Computed values

| crystal | symmetry | case | functional | result | experiment |
|---|---|---|---|---|---|
| Cs2Cu3O4 | R-3m | - | the learned potential PET-MAD, at its own relaxed structure and not DFT's | volume in a learned potential, at its own relaxed structure 17.96 Å³ per atom; formation energy in a learned potential, at its own relaxed structures -0.880 eV per atom; energy above rivals in a learned potential, at its own relaxed structures 158 meV per atom | - |
| orthorhombic nickel monoboride | #61 | - | r2SCAN | volume 8.0 Å³/atom | NiB (Cmcm): volume = 8.02 Å³/atom (diffraction) |
| Ra2YGaTe5 | P-1 | - | HSE06 | theoretical band gap 1.84 eV | - |
| triclinic Na2B4O10C2 | #1 | - | HSE06 | theoretical band gap 5.03 eV | - |
| Mo2O4F | C2/c | - | r2SCAN+U | largest atomic moment 1.69 μB; magnetisation 0.00 T; lead of parallel spins over the best other order -18 meV per magnetic atom | - |
| orthorhombic V2YB6 | #71 | - | PBE | magnetic moment 0.00 μB/atom | - |
| tetragonal TcMn2RbN4 | #121 | - | r2SCAN+rVV10 | magnetic moment 0.00 μB/atom | - |
| triclinic Fe5Li9O14 | #2 | double counting: fixed, kelvin: 600 | PBEsol+DMFT at 600 K with a fixed double counting | magnetic ions' share of the states at the poorer edge of the gap by DMFT, taken as 0 if there is no gap or a wide band sets it 0.0 % | - |
| orthorhombic RbSb | #19 | - | r2SCAN+rVV10 | bulk modulus 15 GPa | - |
| SrMgF4 | Cmc21 | - | r2SCAN0 | volume 13.1 Å³/atom | SrMgF4 (P21): volume = 13.31 Å³/atom (298 K, diffraction) |
| WOCl4 | I4 | - | r2SCAN+D4 | volume 23.8 Å³/atom | volume = 23.94 Å³/atom (diffraction) |
| RbInCrF4 | Cm | - | r2SCANh | theoretical least direct gap 2.98 eV; density 3.89 g/cm³ | - |
| NaFeO2 | I-4 | - | r2SCAN+U | formation energy -1.70 eV/atom | NaFeO2 (phase not stated): formation enthalpy = -706.1 kJ/mol (298.15 K) |
| Ba2CoPtO6 | C2/m | - | r2SCAN+U | theoretical band gap 1.05 eV | - |
| triclinic Y2B4O12C2 | #2 | - | r2SCAN | magnetic moment 0.00 μB/atom | - |
| RbBF4 | P4/n | - | an optimally tuned hybrid with spin-orbit coupling | theoretical band gap 14.32 eV | - |
| orthorhombic MnK2O3 | #63 | - | r2SCAN+U | volume 16.7 Å³/atom | - |
| trigonal Mn2SrN2 | #164 | - | HSE06 | band gap by HSE06 1.18 eV | - |
| cubic InCd4Gd | #216 | - | r2SCAN | magnetic moment 0.00 μB/atom | - |
| triclinic Mo5Ba2O10 | #2 | - | r2SCAN+U | theoretical band gap 1.27 eV | - |
| BaMgZr2S6 | P-31m | - | HSE06 | theoretical least direct gap 2.83 eV | - |
| monoclinic Fe3Cl8 | #5 | - | r2SCAN | magnetic moment 0.55 μB/atom | - |
| SrPdH3 | Pm-3m | - | derived from r2SCAN and from the RPA on formation and cohesion (on PBE's orbitals) | correction by the RPA to the formation energy 0.10 eV per atom | - |
| cubic sulfur(IV) chloride | #217 | - | r2SCAN+D4 | formation energy -0.31 eV/atom | - |